Simulation summary

According to PET-OMAD-S (machine-learned potential), KLuRuH6 (space group F-43m) has an atomic volume of 10 Å³ per atom. According to PET-OMat-S (machine-learned potential), NiSnSb (space group F-43m) has an atomic volume of 21 Å³ per atom. At the PET-OMAD-S (machine-learned potential) level, Sr2WO5 (space group C2/c) (+1.2% biaxial strain in the (001) plane) shows an atomic volume of 15 Å³ per atom. According to vdW-DF-cx, Au5Ag (space group P-6m2) has an atomic volume of 17 Å³ per atom. At the PBEsol level, W2Ru5Ag (space group Amm2) shows an atomic volume of 14 Å³ per atom. At the PET-OMat-S (machine-learned potential) level, GeSn3O8 (space group Pmmm) shows an atomic volume of 12 Å³ per atom. At the AFQMC level, GaP shows an atomic volume of 20 Å³ per atom. In experiments on it, the volume is 20.24 Å³/atom (diffraction). At the r2SCAN level, BaSr2Mg6N6 (space group P-31m) shows an atomic volume of 15 Å³ per atom. According to PBE0-1/3, CsKFeGeTe4 (space group I222) has an atomic volume of 36 Å³ per atom. According to PBEsol, Ir2SiGe3 (space group Pm) has an atomic volume of 17 Å³ per atom. At the PET-OMAD-S (machine-learned potential) level, WMo (space group P21/m) shows an atomic volume of 16 Å³ per atom. According to EAM (force field), Ru (-1% uniaxial strain along [1-100]) has an atomic volume of 14 Å³ per atom. When unstrained Ru (P63/mmc) is measured, the volume is 13.57 Å³/atom (diffraction). At the r²SCAN+SOC level, TaVN2 (space group P321) shows an atomic volume of 10 Å³ per atom. According to PBEsol, cubic BaF2 (-3% biaxial strain in the (001) plane) has an atomic volume of 19 Å³ per atom. In experiments on unstrained BaF2 (Fm-3m), the volume is 19.86 Å³/atom (diffraction). According to optB86b-vdW, BaAuGaSn2 (space group I4mm) has an atomic volume of 26 Å³ per atom. According to LDA, RhPt2Zn (space group Cmmm) (-4.5% biaxial strain in the (001) plane) has an atomic volume of 13 Å³ per atom. According to HSE06, Pd10MgZn (space group C2/m) has an atomic volume of 15 Å³ per atom. At the BEEF-vdW level, KAlS3 (space group Cmc21) shows an atomic volume of 27 Å³ per atom. At the PBEsol level, Sc2InGa2N5 (space group C2/m) shows an atomic volume of 11 Å³ per atom. According to PET-MAD-S 1.6 (machine-learned potential), Sr2Sc2InGa (space group Imma) has an atomic volume of 30 Å³ per atom. At the PBEsol level, RhNi2Sn (space group P4/mmm) shows an atomic volume of 13 Å³ per atom. According to MS0, AgHg2InTeSe3 (space group Cm) has an atomic volume of 30 Å³ per atom. At the r²SCAN+SOC level, Ag2ZnF4 (space group I-4) shows an atomic volume of 20 Å³ per atom. At the PBEsol level, Cu3VS3Se (space group R3m) (+1.5% uniaxial strain along [11-20]) shows an atomic volume of 19 Å³ per atom. According to PBEsol, ZrTaAu (space group P4/nmm) has an atomic volume of 19 Å³ per atom. According to LDA, IrNiSi (space group P42/mmc) has an atomic volume of 13 Å³ per atom. According to HSE06, Y2Ag3Pt3P2 (space group Fmm2) has an atomic volume of 19 Å³ per atom. According to HSEsol+SOC, Sc5Ni3 (space group P4/mmm) has an atomic volume of 18 Å³ per atom. At the HSE12 level, MoC (space group Cmcm) (at 12 GPa) shows an atomic volume of 10 Å³ per atom. At the HSE06 level, WCu4 (space group I4/m) shows an atomic volume of 13 Å³ per atom. At the PET-MAD-S 1.6 (machine-learned potential) level, CuSnBi (space group P63mc) (at 2 GPa) shows an atomic volume of 24 Å³ per atom. According to rVV10, Zr3SSeTe4 (space group P3m1) (+1% biaxial strain in the (0001) plane) has an atomic volume of 29 Å³ per atom.